Compound  Symmetry  Case  Functional  Remark  Result  experiment
intermetallic VSn  R-3m  -  LAK  -  density of states within about 0.2 eV of the Fermi level 0.928 states/eV per atom; mean Fermi velocity 3.774 10⁵ m/s; energy relative to the P6/mmm structure 450.6 meV/atom  -
CaBe2PAs  I4mm  -  PBEsol  -  lowest optical phonon at the zone centre (negative if imaginary) 98.79 cm⁻¹; mean lattice thermal conductivity at 300 K 2.964 W/(m K); lattice thermal conductivity across the c axis at 300 K 3.446 W/(m K); lattice thermal conductivity along the c axis at 300 K 2.000 W/(m K); mean lattice thermal conductivity at 300 K with a single isotope of each element 2.967 W/(m K)  -
Si  Ia-3  +1.2% uniaxial strain along [111]  PBEsol  -  calculated band gap 0.00 eV  unstrained Si (Ia-3): band gap = 0.03 eV (far-infrared transmission)
indium telluride (In2Te3)  P21/m  -  r2SCAN  -  density 5.673 g/cm³; mean distance to the nearest neighbour 2.808 Å; lattice constant a 7.888 Å; lattice constant b 4.263 Å; lattice constant c 10.70 Å; β of the conventional cell 94.84 °  In2Te3 (fcc, F-43m): density = 5.78 g/cm³
molybdenum nitride (MoN)  P63/mmc  -1.2% biaxial strain in the (11-20) plane  PBEsol  -  volume 9.7 Å³ per atom  unstrained MoN (P63mc): volume = 10.01 Å³/atom (diffraction)
yttrium zirconium boride (YZrB4)  P6/mmm  1 + 1 superlattice  PBEsol  -  resistivity from phonons at 300 K (in the basal plane) 7.551 μΩ cm; electron-phonon coupling constant λ 0.259; electrons' mean free path at 300 K 16.33 nm  -
Hf2ZrMoSi2  Fmm2  -  PET-OMAD-S (machine-learned potential)  without LO-TO splitting  highest zone-center phonon 373 cm⁻¹  -
wurtzite BP  -  +2.25% biaxial strain in the (11-20) plane  GFN1-xTB (tight binding)  -  volume 12.4 Å³ per atom  unstrained BP (F-43m): volume = 11.77 Å³/atom (diffraction)
yttrium titanium nitride (YTi2N3)  I4/mmm  -  revTPSS  -  calculated band gap 0.00 eV  -
Mg3SSe2  Immm  at 2.5 GPa  PET-MAD-S 1.6 (machine-learned potential)  -  volume 18.9 Å³ per atom  -
LiCuInAlTe4  I-4  -  HSE12  -  hole mass (harmonic mean over directions) 0.506 m_e; shear modulus (Hill average) 18.04 GPa; Young's modulus (Hill average) 46.74 GPa; elastic constant C11 52.60 GPa; elastic constant C12 28.94 GPa; elastic constant C13 30.81 GPa  -
V4Te7Se  P3m1  -  rVV10  doubtful: the cell and its end members may not have kept one structure  energy of mixing from VTe2 and VSe2 in the P-3m1 structure -16.25 meV/atom  -